Calculated properties

Q: What does PET-OMat-S (machine-learned potential) give for PdNi3Si4 (space group Pm)?
A: The arithmetic mean of the Voigt and Reuss shear moduli is 60.21 GPa and the modulus of elasticity (Hill average) is 160.2 GPa.

Q: What does r2SCAN meta-GGA give for rocksalt magnesium selenide?
A: The arithmetic mean of the Voigt and Reuss shear moduli is 46.96 GPa, the modulus of elasticity (Hill average) is 114.3 GPa, the single-crystal elastic constant C11 is 126.3 GPa, the single-crystal elastic constant C12 is 37.87 GPa and the single-crystal elastic constant C44 is 48.90 GPa.

Q: What does GGA-PBE give for AgInTe2 (space group I-42d)?
A: The arithmetic mean of the Voigt and Reuss shear moduli is 13.42 GPa, the modulus of elasticity (Hill average) is 35.88 GPa, the single-crystal elastic constant C11 is 47.59 GPa, the single-crystal elastic constant C12 is 31.00 GPa, the single-crystal elastic constant C13 is 31.32 GPa and the single-crystal elastic constant C33 is 47.41 GPa.

Q: What does PET-OMAD-S (machine-learned potential) give for orthorhombic Sn2CGe (space group Pmn21, #31)?
A: The arithmetic mean of the Voigt and Reuss shear moduli is 39.32 GPa, the modulus of elasticity (Hill average) is 101.1 GPa, the Poisson's ratio (Hill) is 0.285, the hardness (Vickers, empirical estimate) is 5.938 GPa, the longitudinal sound velocity vl (polycrystalline) is 4.560 km/s and the polycrystalline transverse sound velocity is 2.500 km/s.

Task: estimate the PET-MAD-S 1.6 (machine-learned potential) result for Pb5SnS3Se3 (space group Cm).
Answer: arithmetic mean of the Voigt and Reuss shear moduli 23.89 GPa, modulus of elasticity (Hill average) 61.77 GPa, Poisson's ratio (Hill) 0.293, longitudinal sound velocity vl (polycrystalline) 3.319 km/s, polycrystalline transverse sound velocity 1.797 km/s and Debye temperature from elastic constants 197.0 K

Task: estimate the DFT-LDA result for tetragonal CrTiC2 (space group P4/mmm, #123) (remark: not the ground state; doubtful).
Answer: arithmetic mean of the Voigt and Reuss shear moduli 203.9 GPa, modulus of elasticity (Hill average) 504.5 GPa, single-crystal elastic constant C11 561.7 GPa, single-crystal elastic constant C12 248.4 GPa, single-crystal elastic constant C13 146.7 GPa and single-crystal elastic constant C33 671.5 GPa

Q: What does MACE-MPA-0 (machine-learned potential) give for orthorhombic Hf2PbBaO6 (space group Pmm2, #25)?
A: The arithmetic mean of the Voigt and Reuss shear moduli is 79.15 GPa, the modulus of elasticity (Hill average) is 202.5 GPa, the Poisson's ratio (Hill) is 0.279, the longitudinal sound velocity vl (polycrystalline) is 5.367 km/s, the polycrystalline transverse sound velocity is 2.970 km/s and the Debye temperature from elastic constants is 401.6 K.

Task: estimate the MACE-MPA-0 (machine-learned potential) result for orthorhombic Ga3PAs2 (space group Imm2, #44).
Answer: arithmetic mean of the Voigt and Reuss shear moduli 39.69 GPa, modulus of elasticity (Hill average) 100.9 GPa, Poisson's ratio (Hill) 0.271, hardness (Vickers, empirical estimate) 5.994 GPa, longitudinal sound velocity vl (polycrystalline) 5.145 km/s and polycrystalline transverse sound velocity 2.885 km/s

Task: estimate the MACE-MPA-0 (machine-learned potential) result for tetragonal MnTiCa2O6 (space group P4/mmm, #123) (remark: not the ground state).
Answer: arithmetic mean of the Voigt and Reuss shear moduli 95.90 GPa, modulus of elasticity (Hill average) 241.8 GPa, single-crystal elastic constant C11 313.1 GPa, single-crystal elastic constant C12 89.24 GPa, single-crystal elastic constant C13 99.16 GPa and single-crystal elastic constant C33 315.1 GPa

Q: What does PET-OMat-S (machine-learned potential) give for orthorhombic MoTi3N4 (space group Cmmm, #65)?
A: The arithmetic mean of the Voigt and Reuss shear moduli is 128.4 GPa, the modulus of elasticity (Hill average) is 335.2 GPa, the Poisson's ratio (Hill) is 0.305, the longitudinal sound velocity vl (polycrystalline) is 8.526 km/s, the polycrystalline transverse sound velocity is 4.513 km/s and the Debye temperature from elastic constants is 703.4 K.

Task: estimate the EAM (force field) result for cubic platinum (space group Fm-3m, #225).
Answer: arithmetic mean of the Voigt and Reuss shear moduli 62.11 GPa, modulus of elasticity (Hill average) 173.5 GPa, single-crystal elastic constant C11 341.8 GPa, single-crystal elastic constant C12 250.0 GPa and single-crystal elastic constant C44 76.06 GPa
Measurements on it find a shear modulus of 61.2 GPa (fcc), a Young's modulus of 167 GPa (polycrystal, drawn), a C11 of 347 GPa (cubic, single crystal, 298 K), a C12 of 250.7 GPa (cubic, single crystal) and a C44 of 77 GPa (extrapolated to 0 K).

Q: What does r²SCAN+D3(BJ) give for 2H-aluminium phosphide?
A: The arithmetic mean of the Voigt and Reuss shear moduli is 49.90 GPa, the modulus of elasticity (Hill average) is 126.9 GPa, the single-crystal elastic constant C11 is 166.3 GPa, the single-crystal elastic constant C12 is 64.17 GPa and the single-crystal elastic constant C13 is 45.87 GPa.

Q: What does PET-OMAD-S (machine-learned potential) give for w-aluminum nitride (on the lattice of GaN)?
A: The arithmetic mean of the Voigt and Reuss shear moduli is 112.6 GPa, the modulus of elasticity (Hill average) is 266.6 GPa, the single-crystal elastic constant C11 is 311.2 GPa, the single-crystal elastic constant C12 is 78.89 GPa, the single-crystal elastic constant C13 is 48.04 GPa and the single-crystal elastic constant C33 is 294.1 GPa.
Experimentally, unstrained AlN (P63mc) has a shear modulus of 137 GPa (ceramic, 298 K), a Young's modulus of 340 GPa (98% AlN ceramic) and a C12 of 149 GPa. Experimentally, unstrained AlN (wurtzite, P63mc) has a C11 of 419 GPa (ultrasonics), a C13 of 101 GPa and a C33 of 390 GPa (300 K).

Q: What does GFN1-xTB (tight binding) give for cubic vanadium monocarbide?
A: The arithmetic mean of the Voigt and Reuss shear moduli is 115.4 GPa, the modulus of elasticity (Hill average) is 293.6 GPa, the single-crystal elastic constant C11 is 410.6 GPa, the single-crystal elastic constant C12 is 116.6 GPa, the single-crystal elastic constant C44 is 98.10 GPa and the Poisson's ratio (Hill) is 0.272.
Measurements on VC (Fm-3m) find a shear modulus of 157 GPa (298 K), a Young's modulus of 422 GPa and a Poisson's ratio of 0.22 (cubic).

Task: estimate the GGA-PBEsol result for cubic lead titanium oxide (space group Pm-3m, #221) (on the lattice of BaTiO3).
Answer: arithmetic mean of the Voigt and Reuss shear moduli 84.98 GPa, modulus of elasticity (Hill average) 215.0 GPa, single-crystal elastic constant C11 251.4 GPa, single-crystal elastic constant C12 103.2 GPa and single-crystal elastic constant C44 93.11 GPa
In the lab, unstrained PbTiO3 (P4mm) shows a Young's modulus of 81 GPa (298 K). In the lab, unstrained PbTiO3 (cubic paraelectric, Pm-3m) shows a C11 of 234 GPa (783 K) and a C44 of 62 GPa (783 K).

Q: What does GGA-PBE give for wurtzite gallium antimonide (on the lattice of AlSb) (remark: doubtful)?
A: The arithmetic mean of the Voigt and Reuss shear moduli is 25.65 GPa, the modulus of elasticity (Hill average) is 64.48 GPa, the single-crystal elastic constant C11 is 79.65 GPa, the single-crystal elastic constant C12 is 33.21 GPa, the single-crystal elastic constant C13 is 18.19 GPa and the single-crystal elastic constant C33 is 99.81 GPa.
Experimentally, unstrained GaSb (F-43m) has a Young's modulus of 85 GPa (polycrystal, 298 K). Experimentally, unstrained GaSb (phase not stated) has a shear modulus of 34.2 GPa (isotropic average).

Task: estimate the PET-OMat-S (machine-learned potential) result for hexagonal Ge3C (space group P-6m2, #187).
Answer: arithmetic mean of the Voigt and Reuss shear moduli 41.38 GPa, modulus of elasticity (Hill average) 101.1 GPa, single-crystal elastic constant C11 98.87 GPa, single-crystal elastic constant C12 15.66 GPa, single-crystal elastic constant C13 44.14 GPa and single-crystal elastic constant C33 179.9 GPa

Q: What does Stillinger-Weber (force field) give for trigonal ZnHgSe2 (space group P3m1, #156)?
A: The arithmetic mean of the Voigt and Reuss shear moduli is 22.51 GPa, the modulus of elasticity (Hill average) is 59.89 GPa, the single-crystal elastic constant C11 is 100.4 GPa, the single-crystal elastic constant C12 is 47.17 GPa, the single-crystal elastic constant C13 is 38.56 GPa and the single-crystal elastic constant C33 is 84.50 GPa.

Q: What does GGA-PBE give for Sc4AlN5 (space group I4/mmm)?
A: The arithmetic mean of the Voigt and Reuss shear moduli is 155.8 GPa, the modulus of elasticity (Hill average) is 371.5 GPa, the single-crystal elastic constant C11 is 417.2 GPa, the single-crystal elastic constant C12 is 63.31 GPa, the single-crystal elastic constant C13 is 116.5 GPa and the single-crystal elastic constant C33 is 382.4 GPa.

Q: What does PET-OMat-S (machine-learned potential) give for trigonal AuSbSn2 (space group P-3m1, #164)?
A: The arithmetic mean of the Voigt and Reuss shear moduli is 6.59 GPa, the modulus of elasticity (Hill average) is 18.71 GPa, the single-crystal elastic constant C11 is 47.06 GPa, the single-crystal elastic constant C12 is 34.64 GPa, the single-crystal elastic constant C13 is 52.43 GPa and the single-crystal elastic constant C33 is 73.99 GPa.

Task: estimate the GFN1-xTB (tight binding) result for diamond cubic silicon.
Answer: arithmetic mean of the Voigt and Reuss shear moduli 47.10 GPa, modulus of elasticity (Hill average) 119.0 GPa, single-crystal elastic constant C11 129.4 GPa, single-crystal elastic constant C12 61.32 GPa, single-crystal elastic constant C44 58.53 GPa and Poisson's ratio (Hill) 0.264
Measurements on Si (Fd-3m) find a shear modulus of 66.6 GPa (isotropic aggregate from single-crystal elastic constants), a Young's modulus of 162 GPa, a C11 of 166 GPa (diamond, ultrasonic wave propagation), a C12 of 63.94 GPa (diamond, single crystal), a C44 of 79.6 GPa (cubic, single crystal, 298 K) and a Poisson's ratio of 0.27 (298 K).

Task: estimate the PET-OMat-S (machine-learned potential) result for orthorhombic CoPtSi2 (space group Pmn21, #31).
Answer: arithmetic mean of the Voigt and Reuss shear moduli 81.15 GPa, modulus of elasticity (Hill average) 211.9 GPa, Poisson's ratio (Hill) 0.306, longitudinal sound velocity vl (polycrystalline) 5.536 km/s, polycrystalline transverse sound velocity 2.928 km/s and Debye temperature from elastic constants 408.2 K

Q: What does PET-OMat-S (machine-learned potential) give for cubic ZnAc2Ge (space group Fm-3m, #225) (on the lattice of Ac2ZnSn)?
A: The arithmetic mean of the Voigt and Reuss shear moduli is 14.26 GPa, the modulus of elasticity (Hill average) is 37.31 GPa, the single-crystal elastic constant C11 is 49.56 GPa, the single-crystal elastic constant C12 is 23.87 GPa, the single-crystal elastic constant C44 is 15.29 GPa and the Poisson's ratio (Hill) is 0.308.

Task: estimate the PET-OMat-S (machine-learned potential) result for cubic Ru2CaSrO6 (space group Fm-3m, #225).
Answer: arithmetic mean of the Voigt and Reuss shear moduli 54.62 GPa, modulus of elasticity (Hill average) 146.6 GPa, single-crystal elastic constant C11 242.6 GPa, single-crystal elastic constant C12 110.1 GPa, single-crystal elastic constant C44 47.98 GPa and Poisson's ratio (Hill) 0.342